Q: What does HSE06 give for the Nb_Sc defect in SnZrScC [P3̄m1] (1 in every 8 substituted) (remark: doubtful: the average over energy may be far from the value at the Fermi level itself, and can even change the other way)?
A: The D(E) averaged from about 0.4 eV below to about 0.4 eV above EF is 0.340 states/eV per atom.

Q: What does AM05 give for the V_In (q = 0) defect in In₃CuPd₂La₃ [P31m] (27-site supercell, all Δμ = 0 relative to the elemental phases) (remark: doubtful: it includes the strain energy of another functional's geometry)?
A: The defect formation energy is 2.14 eV.

Q: What does PBEsol give for a (100) slab of Sn₂AgPdLa [P4/nmm] (film thickness 4.6 Å)?
A: The work function φ is 4.16 eV.

Task: estimate the HSE06 result for a (110) slab of InFeHf₂ [P4/mmm] (film thickness 8.6 Å) (remark: doubtful: it includes the strain energy of another functional's geometry).
Answer: E_surf 1.67 J/m2

Q: What does vdW-DF3-opt2 give for RuH [Fm-3m]?
A: The D(E) averaged from about 0.2 eV below to about 0.2 eV above EF is 0.580 states/eV per atom and the ⟨vF⟩ is 5.987 10⁵ m/s.

Q: What does r2SCAN give for the Rhᵢ (q = 0) defect in Zn₃PtRhIrY₃ [P3] (supercell size: 27 atoms)?
A: The largest displacement of a host atom is 0.595 angstrom.

Q: What does PBEsol+D3(BJ) give for the Pb_Ag defect (next to 8 Ag, 2 Al and 2 In) in AlInAg₆ [P4/mmm] (1 in every 24 substituted)?
A: The D(E) averaged from about 0.4 eV below to about 0.4 eV above EF is 0.294 states/eV per atom.

Task: estimate the r2SCAN result for the P_Te defect (site 1 of 4) in ZnCd₄STe₄ [R3m] (1 in every 16 substituted) (remark: doubtful: the moment doesn't fit the electron count, so bands are partly filled on this k-mesh).
Answer: M_tot per cell 0.555 μB and highest spin moment of any atom 0.081 μB

Q: What does r2SCAN give for the V_H (q = 0) defect in LiH₂AsOF₆ [Imma] (supercell size: 44 atoms)?
A: The average outward relaxation of the first-neighbor shell around the defect is 0.235 angstrom and the largest displacement of a host atom is 0.235 angstrom.

Task: estimate the PBEsol result for the V_Cs (q = 0) defect in Cs₂TeCl₄Br₂ [I4/mmm] (supercell size: 36 atoms) (remark: doubtful: the moment doesn't fit the electron count, so bands are partly filled on this k-mesh).
Answer: M_tot per cell 0.725 μB and highest spin moment of any atom 0.033 μB

Q: What does PBEsol give for the (100) surface of Pb7Se6Te [C2/m] (13.6 Å film)?
A: The E_surf is 0.34 J/m2.

Q: What does PBEsol give for Ga₃PtRu₂ [P4/mmm]?
A: The lowest zone-center optical phonon frequency (negative if imaginary) is 56.25 cm^-1.

Q: What does WC give for a (112̄0) slab of NiLaSb [P6₃/mmc] (film thickness 10.9 Å)?
A: The work function φ is 3.45 eV.

Task: estimate the MACE-MPA-0 (machine-learned potential) result for Mo₂Ge₃ [C2/m].
Answer: lowest zone-center optical phonon frequency (negative if imaginary) 66.54 cm^-1

In experiments on CdI2 (P63mc), the smallest direct gap is 3.8 eV (at an unstated temperature, by optical reflectivity, on a single crystal).
Q: What does HSE06+D3 give for a sheet of CdI2 [R-3m] (4 layers)?
A: The computed Eg (direct) is 3.529 eV.

Q: What does HSEsol give for a (110) slab of SnZnRhIr [F4̄3m] (film thickness 6.6 Å)?
A: The computed band gap is 0.00 eV.